Thermal expansion at 300 K: theory against experiment

layered LiCoO2 (R-3m). Measurements give 13 10⁻⁶/K (polycrystal, 95% dense, 323 to 673 K, dilatometry). Calculations give 14 10⁻⁶/K with PET-OMAD, quasi-harmonic to first order (on a structure that the potential relaxed and DFT didn't), by a learned potential, 11.2 10⁻⁶/K with a learned potential, quasi-harmonic to first order, on a structure that the potential relaxed and DFT didn't and 11.29 10⁻⁶/K with GGA-PBEsol.

B1 LiBr. Measurements give 48.9 10⁻⁶/K (NaCl structure, 300 K, dilatometer), 50 10⁻⁶/K (NaCl type), 49.8 10⁻⁶/K (300 K) and 49 10⁻⁶/K (273 K). Calculations give 38.47 10⁻⁶/K with PET-OMAD-S (machine-learned potential), 38.67 10⁻⁶/K with LDA and 43.51 10⁻⁶/K with GGA-PBEsol.

CaFe2O4-type SrY2O4. Experiment gives 10.9 10⁻⁶/K (300 to 1273 K, high-temperature powder XRD), 10.7 10⁻⁶/K (CaFe2O4 type, orthorhombic, ceramic, 300 to 1773 K, differential dilatometer) and 10.8 10⁻⁶/K (298 to 1273 K). Calculations give 10.3 10⁻⁶/K with r2SCAN, quasi-harmonic to first order, 10.3 10⁻⁶/K with r²SCAN and 8.9 10⁻⁶/K with a learned potential, quasi-harmonic to first order, on a structure that the potential relaxed and DFT didn't.

wurtzite CdSe (P63mc). Experiment gives 3.8 10⁻⁶/K (300 K). Calculations give 3.824 10⁻⁶/K with r²SCAN, 3.2 10⁻⁶/K with r2SCAN+rVV10 and 3.408 10⁻⁶/K with GGA-PBEsol.

rock-salt KBr (Fm-3m). Measurements give 38.5 10⁻⁶/K (rocksalt). Calculations give 43.59 10⁻⁶/K with GGA-PBE, 31.5 10⁻⁶/K with LDA and 39.66 10⁻⁶/K with GGA-PBEsol.

Ni2P (P-62m). In the lab it is 15.05 10⁻⁶/K (300 to 1073 K). Calculations give 15.6 10⁻⁶/K with r²SCAN, 15.4 10⁻⁶/K with GGA-PBEsol and 13.8 10⁻⁶/K with PBEsol, quasi-harmonic to first order.

rutile SnO2 (P42/mnm). In the lab it is 3.76 10⁻⁶/K (295 to 923 K) and 3.4 10⁻⁶/K (298 K). Calculations give 3.976 10⁻⁶/K with PET-OMAD-S (machine-learned potential), 3.726 10⁻⁶/K with GGA-PBEsol and 3.44 10⁻⁶/K with r²SCAN.

AlB2-type NbB2. Experiment gives 8 10⁻⁶/K (300 to 1300 K). Calculations give 6.4 10⁻⁶/K with r²SCAN, 5.396 10⁻⁶/K with LDA and 5.596 10⁻⁶/K with GGA-PBEsol.

C-type Er2Si2O7. Experiment gives 4.3 10⁻⁶/K (polycrystal, 295 to 1523 K, dilatometry up to 1250 °C). Calculations give 2.2 10⁻⁶/K with PET-OMat, quasi-harmonic to first order (on a structure that the potential relaxed and DFT didn't), by a learned potential.

TaSi2 (P6222). Measurements give 8.8 10⁻⁶/K (298 K) and 8.9 10⁻⁶/K (hexagonal). Calculations give 7 10⁻⁶/K with a learned potential, quasi-harmonic to first order, on a structure that the potential relaxed and DFT didn't.

B13C2 (R-3m). Experiment gives 4.76 10⁻⁶/K (in the basal plane, 293 to 708 K, X-ray diffraction) and 4.4 10⁻⁶/K (along c, 293 to 708 K, X-ray diffraction). Calculations give 2.3 10⁻⁶/K with r²SCAN.

OsO2 (P42/mnm). Experiment gives 0 10⁻⁶/K (rutile, along c, 298 K) and 2.1 10⁻⁶/K (rutile, in the basal plane, 298 K). Calculations give 2.355 10⁻⁶/K with GGA-PBEsol and 2.361 10⁻⁶/K with PET-OMAD-S (machine-learned potential).

chalcopyrite CdSiP2. In the lab it is 0 10⁻⁶/K (along c, 300 to 570 K). Calculations give 4.122 10⁻⁶/K with GGA-PBEsol, 4.689 10⁻⁶/K with r²SCAN and 2.106 10⁻⁶/K with PET-OMAD-S (machine-learned potential).

spinel MgGa2O4 (Fd-3m). Measurements give 6 10⁻⁶/K (spinel, single crystal, 298 K, dilatometry). Calculations give 6.8 10⁻⁶/K with r²SCAN and 6.6 10⁻⁶/K with r2SCAN, quasi-harmonic to first order.

perovskite GdScO3. Experiment gives 10.2 10⁻⁶/K (orthorhombic perovskite, 298 to 1273 K, X-ray diffraction). Calculations give 8 10⁻⁶/K with HSE, 7.6 10⁻⁶/K with r2SCAN, quasi-harmonic to first order and 7.6 10⁻⁶/K with r²SCAN.

stishovite (SiO2) (P42/mnm). Measurements give 7.8 10⁻⁶/K (stishovite, along a, 300 K) and 8 10⁻⁶/K (stishovite, along a, 291 to 773 K). Calculations give 3.675 10⁻⁶/K with LDA, 3.888 10⁻⁶/K with r²SCAN and 4.184 10⁻⁶/K with GGA-PBEsol.